Within r²SCAN, Ni5Li (P4/mmm) is found to have a cell volume per atom of 10.9 Å^3/atom. Within r²SCAN, In₃GaSbAs₃ (R3m, no. 160) is found to have a cell volume per atom of 28.6 Å^3/atom. Experiment gives CaCO3 (R-3c) at ambient pressure a volume of 12.20 Å³/atom (diffraction). Within LDA, calcite (calcium carbonate) (P = 4 GPa) is found to have a cell volume per atom of 11.1 Å^3/atom. CdGaBiTe₂Se₂ (C2, no. 5) was studied in PBEsol, where its cell volume per atom equals 27.3 Å^3/atom. Within rVV10, PtSSe (P3m1) is found to have a cell volume per atom of 20.3 Å^3/atom. PbGe₅Si₂ (P3m1, no. 156) was studied in r²SCAN, where its cell volume per atom equals 24.0 Å^3/atom. Within HSE06, K₂N₂Cl (C2/m, no. 12) is found to have a cell volume per atom of 24.3 Å^3/atom. Within r2SCAN+D3(BJ), BaHOCl (P63mc) is found to have a cell volume per atom of 21.7 Å^3/atom. In the lab, unstrained HgNi (P4/mmm) shows a volume of 13.99 Å³/atom (diffraction). HgNi (Pm3̄m, no. 221) (-2.25% (001) biaxial strain) was studied in vdW-DF2, where its cell volume per atom equals 17.7 Å^3/atom. In experiments on unstrained Zn2SiO4 (R-3), the volume is 12.52 Å³/atom (diffraction). Zn2SiO4 (I-42m) (+1% uniaxial strain along [001]) was studied in PBEsol, where its cell volume per atom equals 12.3 Å^3/atom. Within PET-OMAD-S (machine-learned potential), SrAg₂SiS₃Se (P1, no. 1) is found to have a cell volume per atom of 21.9 Å^3/atom. Within LDA, NaCa2PO (P4/mmm) is found to have a cell volume per atom of 17.9 Å^3/atom. As measured, unstrained ZnO (P63mc) has a volume of 11.90 Å³/atom (293 K, diffraction). B3 zinc oxide (uniaxially strained by -1.6% along [110]) was studied in PBEsol, where its cell volume per atom equals 11.7 Å^3/atom. PdAg (Pmma) was studied in vdW-DF3-opt1, where its cell volume per atom equals 15.8 Å^3/atom. Within PBEsol, Ca4TeSeF4 (Cmmm) (remark: doubtful: it relaxed to a cell whose proportions differ from the given one's by over 8%) is found to have a cell volume per atom of 18.1 Å^3/atom. Within HSE06+D3(BJ), AuInTe₂ (P1, no. 1) is found to have a cell volume per atom of 28.3 Å^3/atom. TiPd₂Zn₃ (P4mm, no. 99) was studied in r²SCAN, where its cell volume per atom equals 14.5 Å^3/atom. Cd₂Hg₂SeS₂Te (Pm, no. 6) (uniaxially strained by +2% along [010]) was studied in Stillinger-Weber (force field), where its cell volume per atom equals 27.9 Å^3/atom. Within WC, CaMg₃Se₄ (Pm3̄m, no. 221) is found to have a cell volume per atom of 21.8 Å^3/atom. Within r²SCAN, LaAgSi (I4₁md, no. 109) (-1.2% (001) biaxial strain) is found to have a cell volume per atom of 23.5 Å^3/atom. Within HSE06, Cu₂Al (Cmc2₁, no. 36) is found to have a cell volume per atom of 13.2 Å^3/atom. Within MACE-MPA-0 (machine-learned potential), MgCd₂S₃ (P3m1, no. 156) (-3% (0001) biaxial strain) is found to have a cell volume per atom of 24.4 Å^3/atom. Measurements on unstrained TeO2 (P212121) find a volume of 15.23 Å³/atom (diffraction). gamma-TeO2 (P212121) (-3.6% uniaxial strain along [100]) was studied in AM05, where its cell volume per atom equals 15.3 Å^3/atom. Within SOGGA, HfCoP (P6̄2m, no. 189) is found to have a cell volume per atom of 13.2 Å^3/atom.